SnZnSeTe (space group P63mc) by sX-LDA → calculated band gap 0.72 eV
rhombohedral Hf1 O3 Pb1 (space group R3̄), (112̄0) surface, 8.5 Å thick layer by HSE12s → calculated band gap 4.50 eV [measured: bulk Hf1 O3 Pb1 (perovskite, Pbam): band gap 3.4 eV (optical measurement)]
orthorhombic Cu2 Ge1 S1 Se2 (space group Cmc2₁), (100) surface, 11.5 Å thick layer by hybrid DFT (HSE06) → calculated band gap 1.50 eV
Fr2 Se1, (110)-oriented film, roughly 15 angstroms thick by DFT (r2SCAN) → calculated band gap 1.53 eV
P1 Pd1 Ti1, (001)-oriented film, ca. 11 Å thick, in the ordered crystal's own setting, outermost Ti sites occupied by Zr by hybrid DFT (HSE06) → calculated band gap 0.00 eV
monoclinic Al1 In1 P1 Sb1 (space group P2₁/m), (010) surface, 9.9 Å thick layer by hybrid DFT (HSE06) → calculated band gap 0.00 eV
hexagonal Co1 Cu3 (space group P6̄m2) by r²SCAN-L → calculated band gap 0.00 eV
hexagonal Mo1 Zn3 (space group P6₃/mmc), (0001) surface, 11.1 Å thick layer by hybrid DFT (HSE06) → calculated band gap 0.00 eV
Cr1 Pd4, (001)-oriented film, t ≈ 8 Å, outermost Cr atoms replaced with V by DFT (r2SCAN) → calculated band gap 0.00 eV
hexagonal Pb1 Se1 (space group P6₃/mmc) by DFT-PBEsol → calculated band gap 0.00 eV [measured: Pb1 Se1 (phase not stated): band gap 0.27 eV (bulk)]
Mg2Pd (space group I4/mcm), (101) surface, 4.2 Å film by MS-PBEl → calculated band gap 0.00 eV
orthorhombic C2 Tc1 U1 (space group Pnma) by TM → calculated band gap 0.00 eV